Computed values

We ran DFT (LDA) on Ge3 N8 Si3 (R3) and found that its Voigt–Reuss–Hill shear modulus is 132.1 GPa, its VRH Young's modulus is 333.8 GPa, its C11 is 448.8 GPa, its C12 is 144.6 GPa and its C13 is 109.8 GPa.

When trigonal Se (P3221) is calculated with DFT (PBE) (remark: doubtful: it relaxed to a cell whose proportions differ from the given one's by over 8%), the Voigt–Reuss–Hill shear modulus is 6.21 GPa, the VRH Young's modulus is 15.06 GPa, the C11 is 6.84 GPa, the C12 is 1.99 GPa and the C13 is 8.07 GPa. Experimentally, it has a shear modulus of 6.46 GPa (gray), a Young's modulus of 23.4 GPa (trigonal, isotropic value calculated from elastic data), a C11 of 18.7 GPa (hexagonal, single crystal, 300 K), a C12 of 7.1 GPa (hexagonal, single crystal, 300 K) and a C13 of 26.2 GPa (hexagonal, single crystal, 300 K).

When B4 Hf3 Ti1 (Cmmm) is calculated with MACE-MPA-0 (machine-learned potential), the Voigt–Reuss–Hill shear modulus is 91.60 GPa, the VRH Young's modulus is 235.6 GPa, the Voigt-Reuss-Hill Poisson ratio ν_VRH is 0.286, the longitudinal acoustic velocity (polycrystalline average) is 5.670 km s⁻¹, the transverse sound velocity v_t of the polycrystalline aggregate is 3.105 km s⁻¹ and the Debye temperature Θ_D from the average sound velocity is 430.9 K.

We ran PET-OMAD-S (machine-learned potential) on Ba (Im-3m) and found that its Voigt–Reuss–Hill shear modulus is 5.43 GPa, its VRH Young's modulus is 13.06 GPa, its C11 is 13.60 GPa, its C12 is 4.19 GPa, its C44 is 5.98 GPa and its Voigt-Reuss-Hill Poisson ratio ν_VRH is 0.203. Measurements on it find a shear modulus of 4.9 GPa (bcc), a Young's modulus of 12.65 GPa (bcc), a C11 of 12.6 GPa (single crystal), a C12 of 8 GPa (single crystal), a C44 of 9.5 GPa (300 K, inelastic neutron scattering) and a Poisson's ratio of 0.28 (A2, 298 K).

We ran BLYP on zinc-blende cadmium(II) sulfide (F-43m) and found that its Voigt–Reuss–Hill shear modulus is 17.71 GPa, its VRH Young's modulus is 47.13 GPa, its C11 is 60.21 GPa, its C12 is 39.51 GPa and its C44 is 25.37 GPa. In experiments on CdS (hexagonal, P63mc), the shear modulus is 15 GPa (293 K, polycrystal average from single-crystal data) and the Young's modulus is 42 GPa (293 K, polycrystal average from single-crystal data).

When Al1 N2 O8 Sc1 (C2) is calculated with SevenNet-l3i5 (machine-learned potential), the Voigt–Reuss–Hill shear modulus is 19.61 GPa and the VRH Young's modulus is 47.27 GPa.

When Ga1 In1 Sb2 (P3m1) is calculated with DFT (PBEsol) (remark: doubtful), the Voigt–Reuss–Hill shear modulus is 24.49 GPa, the VRH Young's modulus is 62.37 GPa, the C11 is 80.67 GPa, the C12 is 30.86 GPa, the C13 is 23.01 GPa and the C33 is 98.30 GPa.

When wurtzite indium(III) phosphide (P6_3mc) is calculated with GFN1-xTB (tight binding), the Voigt–Reuss–Hill shear modulus is 25.38 GPa, the VRH Young's modulus is 67.68 GPa, the C11 is 103.0 GPa, the C12 is 52.46 GPa, the C13 is 43.18 GPa and the C33 is 126.6 GPa. Experiment gives InP (F-43m) a shear modulus of 34 GPa and a Young's modulus of 89 GPa.